When Cd4MgBeSe5Te (space group No. 8) is calculated with PBEsol, the calculated minimum direct energy gap is 0.805 eV.

We ran HSE06 on Cs2LiTlCl6 (space group No. 225) (biaxially strained by +1.5% in the (001) plane) and found that its calculated minimum direct energy gap is 2.822 eV.

We ran HSE06 on PbSiAs2 (space group No. 122) and found that its calculated minimum direct energy gap is 0.473 eV.

When PbCd3S4 (space group No. 8) (biaxially strained by +1% in the (100) plane) is calculated with r²SCANh, the calculated minimum direct energy gap is 2.738 eV.

When Mg2CdZnO4 (space group No. 115) (at 4 GPa) is calculated with GW (G₀W₀@r²SCAN), the calculated minimum direct energy gap is 3.350 eV.

When In5Ga2P5As2 (space group R3m) (+0.75% biaxial strain in the (0001) plane) is calculated with RS-DDH, the calculated minimum direct energy gap is 0.680 eV.

We ran GW (G₀W₀@r²SCAN) on CdZn2Se3 (space group No. 156) (at 3 GPa) and found that its calculated minimum direct energy gap is 2.110 eV.

We ran HSE06 on CdCN2 (space group R-3m) (+0.75% uniaxial strain along [11-20]) and found that its calculated minimum direct energy gap is 3.674 eV.

We ran r²SCAN+D3(BJ)-ATM on ZnSeF (space group No. 5) (biaxially strained by +1.6% in the (001) plane) and found that its calculated minimum direct energy gap is 1.895 eV.

We ran LDA on Ca3BN3 (space group P4/mmm) and found that its calculated minimum direct energy gap is 0.500 eV.

When Li5PS (space group No. 123) is calculated with vdW-DF-cx, the calculated minimum direct energy gap is 2.087 eV.

We ran PBE0 on CsNCO (space group No. 160) and found that its calculated minimum direct energy gap is 6.522 eV.

We ran LDA on anatase-type ZrO2 (space group No. 141) and found that its calculated minimum direct energy gap is 4.050 eV. In experiments on ZrO2 (monoclinic, P21/c), the smallest direct gap is 5.3 eV (electron energy loss spectroscopy).

When Ba4N2HI (space group No. 166) (same cell size and shape as Ba4N2HBr) is calculated with DSH, the calculated minimum direct energy gap is 2.640 eV.

We ran HSE06+D3(BJ) on Mo2S3Se (space group Pm) and found that its calculated minimum direct energy gap is 2.047 eV.

We ran LDA on MgHfN2 (space group P3m1) and found that its calculated minimum direct energy gap is 3.159 eV.

We ran HSE06 on B7NP6 (space group No. 119) and found that its calculated minimum direct energy gap is 1.247 eV and its hole eff. mass (directional harmonic avg.) is 0.309 m₀.

When BaYF5 (space group No. 123) is calculated with PBEsol, the calculated minimum direct energy gap is 6.617 eV.

We ran r²SCAN+SOC on Na2AcYS4 (space group No. 10) (at 3 GPa) and found that its calculated minimum direct energy gap is 2.737 eV.

When Ba2LuSbO6 (space group R-3m) (on the lattice of Ba2LuBiO6) is calculated with PBEsol, the calculated minimum direct energy gap is 2.998 eV.

When ZnCd3STe3 (space group No. 160) is calculated with HSE06, the calculated minimum direct energy gap is 1.145 eV and the hole eff. mass (directional harmonic avg.) is 0.253 m₀.

When wurtzite ZnTe (space group P63mc) (at 0.5 GPa) is calculated with TASK, the calculated minimum direct energy gap is 2.700 eV. As measured, ZnTe (P63mc) has a band gap of 2.3 eV (nanostructure, micro-photoluminescence of single nanowires at room temperature).

When ordered In0.25Al0.75As (space group No. 215) (+1.6% uniaxial deformation along [001], cell otherwise fixed) is calculated with HSE06, the calculated minimum direct energy gap is 2.088 eV.

We ran LAK on BiCuO2 (space group No. 194) (same cell size and shape as YCuO2) and found that its calculated minimum direct energy gap is 1.975 eV.

When AgGeTaO5 (space group No. 15) is calculated with HSE06, the calculated minimum direct energy gap is 4.055 eV.

We ran PBEsol on Ruddlesden-Popper Sr2TiO4 (space group No. 139) ([100], [001] shear strain component = +4.5%) and found that its calculated minimum direct energy gap is 2.074 eV.

We ran DD-RSH-CAM on Ba2Y2Ag2SeS5 (space group Cm) (on the lattice of Ba2La2Ag2SeS5) and found that its calculated minimum direct energy gap is 2.751 eV.

When GaB2NP2 (space group No. 156) is calculated with MS2, the calculated minimum direct energy gap is 1.377 eV.

We ran TPSSh on InAl4Sb4As (space group Cm) and found that its calculated minimum direct energy gap is 1.565 eV.

When K2Mg2AsBi (space group No. 99) is calculated with MN15, the calculated minimum direct energy gap is 2.034 eV.

When alpha-B6O (at 6 GPa) is calculated with r2SCAN, the calculated minimum direct energy gap is 2.168 eV.

We ran DD-PBE0 on ScBiSbInO6 (space group No. 146) (at 4 GPa) and found that its calculated minimum direct energy gap is 4.370 eV.